At the DFT-PBEsol level, CrMo2O6V in R3, #146 (remark: without LO-TO splitting) shows a highest zone-center phonon frequency of 692 cm⁻¹.
At the MACE-MPA-0 (machine-learned potential) level, Ba2PbSiZn2 in P-6m2, #187 shows a shear modulus (Hill average) of 18.12 GPa, a Young's modulus (Hill average) of 46.57 GPa, an elastic constant C11 of 67.25 GPa, an elastic constant C12 of 31.93 GPa, an elastic constant C13 of 22.70 GPa and an elastic constant C33 of 45.32 GPa.
According to vdW-DF3-opt1, HfPt2SSe5 in P3m1, #156 has a calculated band gap of 0.00 eV.
At the DFT-HSE06 level, Cu2RuW in Ama2, #40 (remark: doubtful: it includes the strain energy of another functional's geometry) shows a formation energy of 0.29 eV per atom.
At the DFT-HSE06 level, CaMgSSe in Amm2, #38 (-3.6% axial strain along [010] at fixed cross-section) (remark: without LO-TO splitting) shows a highest zone-center phonon frequency of 374 cm⁻¹.
According to DFT-r2SCAN, SeZn in P42/mnm, #136 has a density of 5.014 g/cm³, a mean distance to the nearest neighbour of 2.429 Å, a lattice constant a of 6.889 Å, a lattice constant c of 4.030 Å and a mean distance from Zn to its 4 nearest neighbours of 2.458 Å. As measured, SeZn (zincblende, F-43m) has a density of 5.262 g/cm³.
According to HSE12, CPb4Si3 in P3m1, #156 has a density of states within about 0.2 eV of the Fermi level of 0.104 states/eV per atom, a shear modulus (Hill average) of 34.75 GPa, a Young's modulus (Hill average) of 86.75 GPa, an elastic constant C11 of 106.4 GPa, an elastic constant C12 of 37.51 GPa and an elastic constant C13 of 23.75 GPa.
According to DFT-PBEsol, Co2InMg in Fm-3m, #225 has a formation energy of 0.09 eV per atom.
At the r²SCAN-L level, AlCaGa3 in I4mm, #107 (remark: doubtful: it includes the strain energy of another functional's geometry) shows a formation energy of -0.35 eV per atom.
At the rev-vdW-DF2 level, BaGa3In in I-4m2, #119 (+2% equibiaxial strain in (001)) shows a volume of 25.0 Å³ per atom.
At the DFT-HSE06 level, ordered Cd0.75Mg0.25Se in R3m, #160 shows a calculated band gap of 1.81 eV.
According to HSE06+BSE, CsHSe in P21/m, #11 has a binding energy of the lowest direct exciton of 1.122 eV and an energy of the lowest bright exciton of 2.585 eV.
According to PET-MAD-S 1.6 (machine-learned potential), ScIn3AlN5 in R3m has a lowest optical phonon at the zone centre (negative if imaginary) of 55.50 cm⁻¹.
At the DFT-PBEsol level, H2In2Sr in P-3m1, #164 (remark: doubtful) shows a resistivity at 300 K of 51.4 μΩ cm.
According to DFT-HSE06, AlCuSe2 in P3m1, #156 has a lowest optical phonon at the zone centre (negative if imaginary) of 50.88 cm⁻¹.
According to DFT-PBEsol, LiHf2Ti in P4/mmm (remark: without LO-TO splitting) has a highest zone-center phonon frequency of 365 cm⁻¹.
At the DFT-r2SCAN level, Hg2LiS4Tl in I-42m, #121 shows a hole mass (harmonic mean over directions) of 0.299 m_e.
According to DFT-HSE06, Pd3Zn in Pm-3m, #221 (+0.75% equibiaxial strain in (001)) has a volume of 14.6 Å³ per atom.
According to DFT (LDA), Na2TlInF6 in R3 (+4.5% shear strain between [0001] and [11-20]) has a calculated smallest direct gap of 4.013 eV.
At the EV93 level, Sr4H3F5 in P-43m shows a mean electronic relative permittivity of 2.487, a long-wavelength refractive index (mean over directions) of 1.577 and a birefringence (extraordinary less ordinary index) of 0.000.
According to DFT-r2SCAN, AlB4Cd in Immm, #71 (same cell size and shape as MgAlB4) has an electron-phonon coupling constant λ of 0.320 and an electrons' mean free path at 300 K of 30.44 nm.
At the DFT-PBEsol level, AuFe4Sc in F-43m, #216 shows an elastic constant C44 of 98.55 GPa, a largest spin moment on one atom of 2.153 μB, a Poisson's ratio (Hill average) of 0.273, a longitudinal speed of sound in a polycrystal of 5.362 km/s, a transverse speed of sound in a polycrystal of 2.998 km/s and an elastic Debye temperature of 420.4 K.
According to DFT-r2SCAN, GaInS2Se in Cm, #8 ((001)-plane biaxial strain: +2.25%, cell clamped out of plane) has a lowest optical phonon at the zone centre (negative if imaginary) of 39.15 cm⁻¹.
At the mBEEF level, Ti3Ir2Pt in P4/mmm (+1.2% biaxial strain in the (001) plane) shows a density of states within about 0.2 eV of the Fermi level of 0.936 states/eV per atom and a mean in-plane stress, positive in tension of 4.468 GPa.
According to DFT-HSE06, Pt2RhSc in P4/mmm, #123 (uniaxial strain ε = +1% along [100]) has a volume of 15.3 Å³ per atom.
According to HISS, Ca2S2Se2Sn in Pbam, #55 has a calculated band gap of 1.56 eV.
According to HSEsol, CdF4Tl2 in I4/mmm, #139 (same cell size and shape as Tl2ZnF4) has a calculated smallest direct gap of 4.359 eV.
According to MACE-MPA-0 (machine-learned potential), ordered Ga0.4Al0.6P0.6As0.4 in R3m, #160 (-0.5% equibiaxial strain in (0001)) has an energy relative to the unstrained cell of 0.613 meV/atom and a mean in-plane stress, positive in tension of -0.904 GPa.
According to SevenNet-l3i5 (machine-learned potential), GaIO6Si in P312, #149 has a lowest optical phonon at the zone centre (negative if imaginary) of -43.66 cm⁻¹.
According to DFT-HSE06, ScAsO3 in R3m has a formation energy of -2.49 eV per atom.
At the DFT-r2SCAN level, stishovite (O2Si) in P42/mnm, #136 (uniaxial strain ε = -1% along [100]) shows a lowest optical phonon at the zone centre (negative if imaginary) of 234.2 cm⁻¹, a mean lattice thermal conductivity at 300 K of 92.75 W/(m K), a lattice thermal conductivity across the c axis at 300 K of 74.07 W/(m K), a lattice thermal conductivity along the c axis at 300 K of 130.1 W/(m K) and a mean lattice thermal conductivity at 300 K with a single isotope of each element of 95.03 W/(m K). As measured, unstrained O2Si (P42/mnm) has a thermal conductivity of 80 W/(m K) (single crystal, 295 K, time-domain thermoreflectance).
At the vdW-DF2 level, Ga6InP7 in Imm2, #44 shows a formation energy of -0.38 eV per atom.